At the r²SCAN+rVV10 level, orthorhombic potassium iridium tantalum oxide KIrTaO₆ (Imm2) shows a formation energy from the elements of -1.89 eV atom⁻¹.
According to DFT (r2SCAN), hexagonal intermetallic SrMg₃Pd₂ (P6/mmm) has a formation energy from the elements of -0.49 eV atom⁻¹.
At the rev-vdW-DF2 level, trigonal calcium thorium bromide Ca₂ThBr₆ (P3m1) shows a formation energy from the elements of -1.86 eV atom⁻¹.
In the lab, YOF (R-3m) shows a formation enthalpy of -1235 kJ/mol, or -4.266 eV/atom (powder, 298 K, oxide melt drop solution calorimetry). At the DFT (r2SCAN) level, rhombohedral yttrium oxyfluoride shows a formation energy from the elements of -4.21 eV atom⁻¹.
According to r²SCAN+rVV10, cubic CsHgCl₃ (Pm-3m) has a formation energy from the elements of -1.50 eV atom⁻¹.
According to r²SCAN+rVV10, tetragonal rubidium sodium gold silicide RbNa₂AuSi₄ (I4/mcm) has a formation energy from the elements of -0.03 eV atom⁻¹.
At the DFT (r2SCAN) level, C15 LaOs2 (Fd-3m) shows a formation energy from the elements of -0.03 eV atom⁻¹.
Experimentally, Ba2TiO4 (monoclinic, P21/c) has a formation enthalpy of -2233.4 kJ/mol (298 K). According to DFT (r2SCAN), monoclinic barium orthotitanate (C2/m) has a formation energy from the elements of -3.27 eV atom⁻¹.
At the DFT (r2SCAN) level, cubic intermetallic TmNi₂Sn (Fm-3m) (non-spin-polarized) shows a formation energy from the elements of -0.49 eV atom⁻¹.
According to DFT (r2SCAN), trigonal magnesium tin telluride Mg₄SnTe₂ (P3m1) has a formation energy from the elements of -0.66 eV atom⁻¹.
At the DFT (r2SCAN) level, trigonal cerium magnesium aluminum carbide Ce₂Mg₃Al₇C₈ (P3m1) shows a formation energy from the elements of -0.21 eV atom⁻¹.
According to DFT (r2SCAN), Ca3BeON2 (P4/mmm) has a formation energy from the elements of -1.73 eV atom⁻¹.
At the DFT (r2SCAN) level, triclinic TlSbSe₂ (P-1) shows a formation energy from the elements of -0.39 eV atom⁻¹.
According to DFT (r2SCAN), trigonal strontium lanthanum nickel carbide Sr₆La₂NiC (P-3m1) has a formation energy from the elements of -0.05 eV atom⁻¹.
At the r²SCAN+U level, rhombohedral iron gallium molybdenum oxide Fe₂GaMoO₆ (R3) shows a formation energy from the elements of -1.85 eV atom⁻¹.
At the DFT (r2SCAN) level, triclinic cesium potassium aluminum fluoride Cs₂KAlF₆ (P-1) shows a formation energy from the elements of -3.42 eV atom⁻¹.
According to DFT (r2SCAN), monoclinic rubidium gallium chromium oxide RbGaCr₂O₈ (C2/m) has a formation energy from the elements of -1.97 eV atom⁻¹.
At the DFT-PBE level, hexagonal titanium osmium phosphide TiOsP (P-62m) shows a formation energy from the elements of -0.84 eV atom⁻¹.
At the r²SCAN+rVV10 level, trigonal Ca₅Se₄I₂ (P-3m1) shows a formation energy from the elements of -2.19 eV atom⁻¹.
At the r²SCAN+U level, monoclinic BiMnTeO₆ (C2) shows a formation energy from the elements of -1.53 eV atom⁻¹.
When K2PdCl6 (Fm-3m) is measured, the formation enthalpy is -1.367 eV/atom (single crystal, 298 K). At the r²SCAN+rVV10 level, vacancy-ordered double perovskite K2PdCl6 (Fm-3m) shows a formation energy from the elements of -1.47 eV atom⁻¹.
According to DFT (r2SCAN), rhombohedral cesium silver fluoride CsAgF₂ (R-3m) has a formation energy from the elements of -1.94 eV atom⁻¹.
According to DFT (r2SCAN), rhombohedral Cs₂InSbCl₆ (R-3) has a formation energy from the elements of -1.56 eV atom⁻¹.
At the r²SCAN+U level, cubic vanadium molybdenum fluoride VMoF₆ (Fm-3m) shows a formation energy from the elements of -2.97 eV atom⁻¹.
At the hybrid DFT (HSE06) level, cubic barium zirconium osmium oxide Ba₃Zr₂Os₂O₁₂ (Pn-3m) shows a formation energy from the elements of -2.50 eV atom⁻¹.
At the r²SCAN+U level, orthorhombic iron aluminum fluoride FeAlF₅ (Immm) shows a formation energy from the elements of -3.29 eV atom⁻¹.
According to DFT-PBE, tetragonal intermetallic Ta₄WNi₂Os (P4mm) has a formation energy from the elements of -0.26 eV atom⁻¹.
At the PBE0 level, tetragonal strontium bromide iodide (P4/nmm) shows a formation energy from the elements of -2.10 eV atom⁻¹.
At the r²SCAN+rVV10 level, LuTh2Te7 (P21/m) (no spin) shows a formation energy from the elements of -1.25 eV atom⁻¹.
According to DFT-PBE, tetragonal lithium copper chloride LiCuCl₂ (I-42d) has a formation energy from the elements of -1.14 eV atom⁻¹.
At the DFT (r2SCAN) level, trigonal intermetallic Dy₄MgBi₅ (P3m1) shows a formation energy from the elements of -0.86 eV atom⁻¹.
At the r²SCAN+rVV10 level, orthorhombic cesium titanium bromide CsTiBr₄ (Cmcm) shows a formation energy from the elements of -1.60 eV atom⁻¹.